First-principles data

compound; symmetry; system; functional; remark; result; measured
Ti3Co3Ge2Si; #174; at 4 GPa; GGA-PBEsol; -; average volume per atom 12.8 Å³/atom; -
ZrNi4Zn; #216; -; vdW-DF-cx; -; DOS near EF (about ±0.2 eV) 0.619 states/eV per atom; -
LaScAl2O6; #14; -; GGA-PBEsol; -; average volume per atom 12.2 Å³/atom; -
RuIr2Si6; #139; -; RPBE; -; DOS near EF (about ±0.2 eV) 0.451 states/eV per atom; -
LiBiZr2O6; #12; -; GGA-PBEsol; -; ΔHf -2.57 eV/atom; -
anti-CdCl2-type Cs2O; R-3m; +1.2% biaxial strain in the (0001) plane; PBEsol+D3(BJ); -; "strain energy Es 0.681 meV/atom; average in-plane normal stress (+ tensile, − compressive) 0.336 GPa"; -
WMoSe4; P-6m2; -; DFT-LDA; -; hole effective mass mh* harmonically averaged over directions 0.894 m_e; -
lead tetrafluorostannate; #20; -; GGA-PBEsol; -; average volume per atom 17.5 Å³/atom; -
Hf2S2SeTe; #6; -1.5% axial strain along [010] at fixed cross-section; GGA-PBEsol; doubtful: the average over energy may be far from the value at the Fermi level itself, and can even change the other way; DOS near EF (about ±0.4 eV) 0.347 states/eV per atom; -
cubic lead hafnate; #221; -; GGA-PBE; -; average volume per atom 14.1 Å³/atom; PbHfO3 (Pbam): volume 14.12 Å³/atom (diffraction)
PdNiGe; #194; -; SevenNet-l3i5 (machine-learned potential); -; bulk modulus B0 158 GPa; -
WMoS2Se2; #187; at 4 GPa; GW (G₀W₀@LDA); doubtful; calculated Eg 0.88 eV; WMoS2Se2 (alloy, P63/mmc): optical gap 1.74 eV (nanostructure, UV-Vis absorbance)
Nb4AsP3; #5; -; r²SCAN; -; average volume per atom 16.3 Å³/atom; -
Sr2ZrTiO6; Amm2; -; GGA-PBE; -; average volume per atom 13.4 Å³/atom; -
LaSc2S4I; #123; -; GGA-PBE; without LO-TO splitting; highest phonon wavenumber at q = 0 (without LO–TO splitting) 300 cm^-1; -
Sc4GaN5; #166; keeping the Sc4InN5 lattice; DFT-LDA; -; "⟨dNN⟩ 2.230 Å; mean bond length between the Ga site and its 6 nearest neighbours 2.189 Å"; -